DFT results

We ran PET-OMat-S+D3(BJ) (machine-learned potential) on trigonal Mg5ZnSTe5 in #156 and found that its lowest ω_opt(Γ) (< 0 if imaginary) is 21.21 cm^-1. When trigonal Ni2Pd4Au3In3 in #156 is calculated with PET-OMat-S (machine-learned potential), the lowest ω_opt(Γ) (< 0 if imaginary) is 30.54 cm^-1. When monoclinic Li3MgRu4Zn4 in #8 is calculated with PET-OMat-S (machine-learned potential), the lowest ω_opt(Γ) (< 0 if imaginary) is 45.26 cm^-1. When cubic Ta5Nb3 in #229 is calculated with PBEsol, the lowest ω_opt(Γ) (< 0 if imaginary) is 100.9 cm^-1. When hexagonal Zr6VSb2 in #189 is calculated with PET-OMat-S (machine-learned potential), the lowest ω_opt(Γ) (< 0 if imaginary) is 68.75 cm^-1. We ran PET-OMat-S (machine-learned potential) on rhombohedral Sr2IrNi in #160 and found that its lowest ω_opt(Γ) (< 0 if imaginary) is 76.75 cm^-1. Measurements on ZnS (F-43m) find a refractive index of 2.37 (at 589 nm). Measurements on ZnS (cubic, F-43m) find an electronic permittivity of 5.13. Measurements on ZnS (wurtzite, P63mc) find a size of the birefringence of 0.004 (single crystal, at 1400 nm). We ran PBEsol on 4H-ZnS in P63mc and found that its lowest ω_opt(Γ) (< 0 if imaginary) is 56.81 cm^-1, its average ε∞ is 6.029, its n_avg (long-wavelength limit, mean over directions) is 2.455 and its birefringence (ne − no) is 0.012. When Ni2AgCuSn4 in P-3m1 is calculated with SevenNet-l3i5 (machine-learned potential), the lowest ω_opt(Γ) (< 0 if imaginary) is 50.79 cm^-1. We ran optB88-vdW on wurtzite CuH and found that its lowest ω_opt(Γ) (< 0 if imaginary) is 98.57 cm^-1. When trigonal Tl6OSe2 in #164 is calculated with MACE-MPA-0 (machine-learned potential), the lowest ω_opt(Γ) (< 0 if imaginary) is -27.66 cm^-1. When orthorhombic ZrTi2Pt in #40 is calculated with MACE-MPA-0 (machine-learned potential), the lowest ω_opt(Γ) (< 0 if imaginary) is 71.97 cm^-1. When tetragonal Y3Ru2Pb in #123 is calculated with PET-OMat-S (machine-learned potential), the lowest ω_opt(Γ) (< 0 if imaginary) is 51.50 cm^-1. When tetragonal Mn2Ta5 in #139 is calculated with MACE-MPA-0 (machine-learned potential), the lowest ω_opt(Γ) (< 0 if imaginary) is 45.63 cm^-1. We ran PET-OMat-S (machine-learned potential) on Pt3Ag2Cu2 in C2/m and found that its lowest ω_opt(Γ) (< 0 if imaginary) is 75.68 cm^-1. When tetragonal CrPt12Zn3 in #123 is calculated with PET-OMat-S (machine-learned potential), the lowest ω_opt(Γ) (< 0 if imaginary) is 39.29 cm^-1. When TaRuFeAl in F-43m is calculated with HSE06, the lowest ω_opt(Γ) (< 0 if imaginary) is 203.6 cm^-1.